Simulation summary

At the HSE06 hybrid DFT level, Co1 I2 O6(100) surface in P2_1 (10.8 Å thin film) shows a calculated VBM–CBM gap of 3.78 eV. In the lab, bulk Co1 I2 O6 (P21) shows a band gap of 3.7 eV (powder, optical absorption edge).

According to HSE06 hybrid DFT, ordered BeSn0.5Ge0.5P2(100) surface in I-4 (10.5 Å thin film) (remark: doubtful: it includes the strain energy of another functional's geometry) has a surface energy γ of 1.07 J/m2.

According to HSE06 hybrid DFT, Sb_Al in B2 IrAl in Pm-3m (1 out of 16) has an energy of substitution of 5.05 eV.

At the r2SCAN meta-GGA level, neutral O_i in Mn1 O4 W1 in Cmcm (36-atom supercell, referenced to the pure elements) (remark: not the ground state) shows a formation enthalpy of -0.53 eV.

According to HSE06 hybrid DFT, the (100) surface of Pt3Si in Pnma (11.0 Å film) (remark: doubtful: it includes the strain energy of another functional's geometry) has a surface energy γ of 1.81 J/m2.

At the BEEF-vdW level, ordered MoP1.5As0.5(010) surface in Cm (9.4 Å thin film) shows a calculated VBM–CBM gap of 0.00 eV.

At the HSE06 hybrid DFT level, the (010) surface of Na2ZrSe3 in C2/m (17.9 Å film) shows a calculated minimum vertical band gap of 1.863 eV.

According to r2SCAN meta-GGA, Co1 Pd1 in R-3m has a mean density of states in a window of roughly ±0.2 eV centred on E_F of 0.869 states/eV per atom, a ⟨v_F⟩ of 3.765 10⁵ m/s, a spin polarization near E_F of -64.54 % and a maximum site-projected spin moment of 1.994 μ_B. Experiment gives Co0.5Pd0.5 (alloy, Fm-3m) an ordered moment of 1.97 μB (for Co, magnetic diffuse neutron scattering).

At the r2SCAN meta-GGA level, Ge substituting for B (site 2 of 2) in LiZnBO3 in P-1 (1 in 8) shows a M_tot per cell of 1 μ_B and a maximum site-projected spin moment of 0.132 μ_B.

At the HSE06 hybrid DFT level, neutral H_i in F6 Ir1 K2 in P-3m1 (27-atom supercell, referenced to the pure elements) (remark: doubtful: it includes the strain energy of another functional's geometry) shows a formation enthalpy of -0.07 eV.

At the rev-vdW-DF2 level, neutral S_Se (site 5 of 5) in ordered Sn0.5Ge0.5S0.125Se0.875 in Pm (32-atom supercell, referenced to the pure elements) (remark: doubtful: it includes the strain energy of another functional's geometry) shows a formation enthalpy of -0.22 eV.

According to r²SCAN+SOC, the (001) surface of ZrTa5Ru6 in P2/m (13.6 Å film) (remark: doubtful: it includes the strain energy of another functional's geometry) has a surface energy γ of 2.33 J/m2.